Calculated properties

crystal  space group  system  expt.  method  remark  result
orthorhombic Cd1 S1 Sn1 Te1  #59  -  -  r²SCAN  -  D(E) averaged from about 0.4 eV below to about 0.4 eV above E_F 0.152 states/eV per atom
YInGaN3  -  (100) film, about 11 Å thick (on the ordered crystal's own axes), with As for the outermost N  -  mBEEF  -  vacuum work function 5.50 eV
RuPt5Ag4Cu4  P1  -  -  optB88-vdW  doubtful: it includes the strain energy of another functional's geometry  formation energy 0.07 eV/atom
Ti4Nb4Ir  I4/mmm  (110) surface, 13.6 Å film  -  DFT-LDA  -  vacuum work function 4.43 eV
TaSe2  P-6m2  sheet, 4 layers  TaSe2 (P63/mmc): work function = 5.5 eV (film, 4 layers, in-situ ultraviolet photoemission)  r2SCAN+rVV10  doubtful: the cells may differ in a second way, such as a distortion that only some of them made, so their differences needn't come from the stated change  vacuum work function 5.61 eV
Ti6NbBi  Amm2  -  -  r2SCAN+SOC  -  formation energy -0.04 eV/atom
monoclinic Nb1 Se4 Ta1 Te4 Zr2  #12  -  -  rVV10  -  mean atomic volume 26.9 Å3/atom
ilmenite-type SnTiO3  R-3  -  -  optPBE-vdW  -  mean atomic volume 16.2 Å3/atom
fergusonite GdNbO4  -  vanadium-on-Nb substitution, 1 out of 4  -  GGA-PBEsol  -  total spin moment m_s of the cell 28 Bohr magnetons; maximum atom-resolved spin moment 6.877 Bohr magnetons
Ga1 N1 Ti2  -  film with its surfaces parallel to the (11-20) planes, ~9 Å thick, indexed on the ordered crystal's axes, outermost Ti replaced by Fe  -  GGA-PBEsol  -  mean nearest-neighbour (NN) spacing 2.099 Å; height difference Δz between the highest and lowest atoms 7.113 Å; substituent–host NN distance in the slab 1.899 Å
AgCrO3F  C2/m  sheet, 1 layer  -  HSE06+D3  -  ionisation energy 8.29 eV
orthorhombic Al2 Ca1 Se2 Te2  #66  -  -  r²SCAN  -  average electron effective mass 0.44 m_e
tetragonal Hf2 Ir3 Mg1  #123  (101) facet, film thickness 9.0 Å  -  r2SCAN+SOC  -  D(E) averaged from about 0.2 eV below to about 0.2 eV above E_F 0.436 states/eV per atom
tetragonal Au1 Ba2 Sr1  #123  Cs-on-Ba substitution, 1 out of 16  -  r²SCAN  -  substitutional energy 0.84 eV
monoclinic Hf1 Pt3 S3 Se5  #8  neutral Se vacancy (site 2 of 5), pure-element reservoirs, 24-atom supercell  -  HSE06+D3(BJ)  doubtful: it includes the strain energy of another functional's geometry  formation energy E_f 2.26 eV
Sc4InGaN2  P-6m2  (11-20) surface, 4.8 Å film  -  HSE  -  theoretical VBM–CBM gap 0.00 eV
rhombohedral Rh1 Sr2 Zn1  #160  -  -  MACE-MPA-0 (machine-learned potential)  -  isotropic shear modulus μ (Hill approximation) 11.13 GPa; E_VRH 28.71 GPa; elastic tensor component C11 58.31 GPa; elastic tensor component C12 28.75 GPa; elastic tensor component C13 7.06 GPa; elastic tensor component C33 26.90 GPa
orthorhombic Ag3 Au1 Sn4  #64  -  -  r²SCAN  -  D(E) averaged from about 0.4 eV below to about 0.4 eV above E_F 0.340 states/eV per atom; mixing enthalpy with respect to P63/mmc AuSn and P63/mmc AgSn -6.385 meV per atom
Hf1 Si1 Ti1  -  film with its surfaces parallel to the (101) planes, ~10 Å thick, indexed on the ordered crystal's axes, outermost Ti replaced by Zr  -  GGA-PBEsol  -  vacuum work function 3.24 eV
Mg2MnO3  C2/m  Li substituting for Mg, 1 in 8  -  GGA-PBEsol  -  total spin moment m_s of the cell 1 Bohr magnetons; maximum atom-resolved spin moment 4.144 Bohr magnetons
trigonal V2 W7  #164  (10-10) facet, film thickness 15.2 Å  -  HSEsol  -  D(E) averaged from about 0.2 eV below to about 0.2 eV above E_F 0.408 states/eV per atom
CsKS  P4/nmm  -  -  HSE  -  lattice parameter a 5.142 Å; cell length c 8.265 Å; calculated density 3.101 g/cm3; mean nearest-neighbour (NN) spacing 3.247 Å; shortest nearest-neighbor distance 3.163 Å
tetragonal Cl1 O3 Sc1 Sr2  #129  neutral Cl vacancy, 28-atom host supercell  -  DD-RSH-CAM  -  total spin moment m_s of the cell 1 Bohr magnetons; maximum atom-resolved spin moment 0.039 Bohr magnetons
TiNbMo  P3m1  Mn substituting for Mo, 1 in 9  -  r²SCAN  -  lattice parameter a 4.459 Å; cell length c 2.874 Å; mean dopant-site bond length (CN = 8) 2.708 Å; relative change in mean atomic volume -1.115 %
monoclinic As1 I1 Te1  #12  neutral As vacancy, pure-element reservoirs, 36-atom supercell  -  r2SCAN+D3(BJ)  -  formation energy E_f 1.47 eV
orthorhombic Cd1 Hg3 Se1 Te3  #38  neutral native Se interstitial, 32-atom host supercell  -  mTASK  -  theoretical maximum gap around the Fermi energy 0.718 eV; theoretical gap between the highest occupied and lowest unoccupied levels 0.718 eV
orthorhombic Ag5 Cu1 Sc6  #71  neutral Ag vacancy (next to 6 Ag and 8 Sc), pure-element reservoirs, 24-atom supercell  -  HSE  doubtful: it includes the strain energy of another functional's geometry  formation energy E_f 1.44 eV
tetragonal Cd2 Hg1 Mg1 Se4  #121  Ga-on-Mg substitution, 20% Ga-doped  -  r²SCAN  -  lattice parameter a 6.106 Å; cell length c 12.18 Å; mean dopant-site bond length (CN = 4) 2.461 Å; relative change in mean atomic volume 0.178 %
tetragonal Al1 Nb1 Ni2  #123  -  Al1 Nb1 Ni2 (Fm-3m): band gap = 0 eV (a metal, no gap)  r²SCAN  -  theoretical VBM–CBM gap 0.00 eV
tetragonal Co3 Ta1  #139  (100) facet, film thickness 3.6 Å  -  HISS  -  D(E) averaged from about 0.2 eV below to about 0.2 eV above E_F 0.198 states/eV per atom; spin polarisation of the electronic states near the Fermi level 47.15 %; maximum atom-resolved spin moment 1.932 Bohr magnetons
trigonal Cl6 Cs2 Sn1  #164  neutral Cl vacancy, 27-atom host supercell  -  r2SCAN+D3(BJ)  -  total spin moment m_s of the cell 1 Bohr magnetons; maximum atom-resolved spin moment 0.242 Bohr magnetons
L12 NbRu3  -  Hf-on-Nb substitution, 1 out of 8  -  PET-MAD-S 1.6 (machine-learned potential)  -  substitutional energy -0.33 eV